Calculated properties

monoclinic MoCu2Al [P2/m] (cell parameters taken from TiCu2Al) was studied in PBEsol, where its calculated E_gap equals 0.00 eV. Na2ThAs2 [P-3m1] (+2.4% biaxial strain in the (11-20) plane, other dimensions held) was studied in HSE06, where its calculated E_gap equals 1.73 eV. orthorhombic W2Nb2CN3 [Amm2] (cell parameters taken from Ta2Nb2CN3) was studied in optB88-vdW, where its calculated E_gap equals 0.00 eV. trigonal ZrSnPtS6 [P3m1] was studied in DD-r2SCANH, where its calculated E_gap equals 1.40 eV. rhombohedral Sr3Zn3BiAs2H3 [R3] (under 10 GPa) was studied in HSE06, where its calculated E_gap equals 1.77 eV. tetragonal Ta3Ga2 [P4/mbm] was studied in LDA, where its calculated E_gap equals 0.00 eV. tetragonal ScAl2N3 [I-4m2] (under 2.5 GPa) was studied in HSE06, where its calculated E_gap equals 3.63 eV. Within SCAN+rVV10, monoclinic Sn2PbGeSe8 [P2/m] (sheared by +4.5% between the [100] and [010] axes) is found to have a calculated E_gap of 0.00 eV. 2H-molybdenum ditelluride [P63/mmc] (sheared by +2.4% between the [11-20] and [0001] axes) was studied in HISS+SOC, where its calculated E_gap equals 1.14 eV. Experiment gives unstrained MoTe2 (2H, P63/mmc) a band gap of 0.88 eV (300 K, infrared measurement at ambient conditions). Within r2SCAN, orthorhombic RaMg2SeS2 [Immm] is found to have a calculated E_gap of 2.52 eV. hollandite TiO2 [I4/m] was studied in PBEsol, where its calculated E_gap equals 2.65 eV. Experimentally, TiO2 (TiO2(B)) has a band gap of 3.0 eV (n-type). Within TPSS, ZrTiN2 [P-6] is found to have a calculated E_gap of 0.00 eV.